Simulation summary

Within MACE-MPA-0 (machine-learned potential), PtCo2NiSi4 (Pm) is found to have a Voigt–Reuss–Hill shear modulus of 83.37 GPa, an E_VRH of 217.0 GPa, a Poisson's ratio (Voigt–Reuss–Hill average) of 0.301, a longitudinal wave velocity of the polycrystalline aggregate of 6.079 km/s, a transverse elastic wave velocity in the polycrystal of 3.243 km/s and a Debye temperature ΘD from the average sound velocity of 462.6 K.
Within DFT-PBEsol, Ba3Zr2O7 (I4/mmm) is found to have a calculated direct gap Eg,dir of 3.213 eV.
Within PBE+D3, a sheet of CdHgCl4 is found to have an electron affinity χ of 5.06 eV.
spinel Mg2VO4 (ferromagnetic (001) planes stacked antiferromagnetically) was studied in DFT (LDA), where its maximum atom-resolved spin moment equals 0.890 μB and its energy relative to the solution obtained from ferromagnetic initial spins equals 18.78 meV per V atom.
2H-WSe2 (uniaxial strain ∥ [11-20]: +2%) was studied in PBE+D3(BJ) (remark: without LO-TO splitting), where its maximum zone-center phonon frequency (no LO-TO splitting) equals 303 cm^-1. Experimentally, unstrained WSe2 (P63/mmc) has a highest zone-centre phonon of 310 cm⁻¹ (resonant Raman scattering).
ZrVTi2Si4 (Pmmm) was studied in BLYP, where its density of states within about 0.2 eV of the Fermi energy equals 0.670 states/eV per atom.
Si2GeSn (P3m1) was studied in DFT-PBEsol, where its volume equals 23.6 Å³/atom.
Within WC, T-YNbO4 (at p = 5 GPa) is found to have a calculated bandgap energy of 3.84 eV. As measured, YNbO4 (C2/c) at ambient pressure has an optical gap of 4.3 eV (luminescence excitation spectrum).
3R graphite (C) (initially R-3m, polymorph 1) was studied in rev-vdW-DF2, where its ρ equals 2.299 g/cc, its ⟨dNN⟩ equals 1.423 Å, its a-axis length equals 2.465 Å, its lattice parameter c equals 9.892 Å and its minimum C–neighbor distance d_min equals 1.423 Å. Experiment gives it a = 2.46, c = 10.03 Å (graphite 3R). Experiment gives C (phase not stated) a density of 2.27 g/cm³.
Zn2SnGeO6 (R3) ((0001) biaxial strain, ε = +2.4%) was studied in HSE06@PBE, where its calculated direct gap Eg,dir equals 3.726 eV.
Within PET-OMat-S (machine-learned potential), Hg2SeTe (P3m1) (lattice parameters set to Cd2SeTe values) is found to have a Voigt–Reuss–Hill shear modulus of 12.62 GPa, an E_VRH of 34.35 GPa, an elastic modulus C11 of 59.38 GPa, an elastic modulus C12 of 35.84 GPa, an elastic modulus C13 of 27.55 GPa and an elastic modulus C33 of 68.35 GPa.
Within DFT (r2SCAN), Li8Se3O (Pm-3m) (lattice parameters set to Li8S3O values) is found to have a hole effective mass mh* harmonically averaged over directions of 0.803 m0.
Within revTPSS, Lu4Bi3P (Pm-3m) is found to have a calculated bandgap energy of 0.00 eV.
GaScBN3 (Amm2) (lattice parameters set to GaAlBN3 values) was studied in rVV10, where its ⟨dNN⟩ equals 1.625 Å and its average Sc-site bond length (3 nearest neighbors) equals 1.905 Å.
Cu2MnGeO4 (Pc) was studied in PBE+U, where its magnetization M equals 0.00 μ_B/atom.
Within DFT (r2SCAN), Li4Pd3AuPb4 (C222) (remark: doubtful: it includes the strain energy of another functional's geometry) is found to have a heat of formation of -0.36 eV/atom.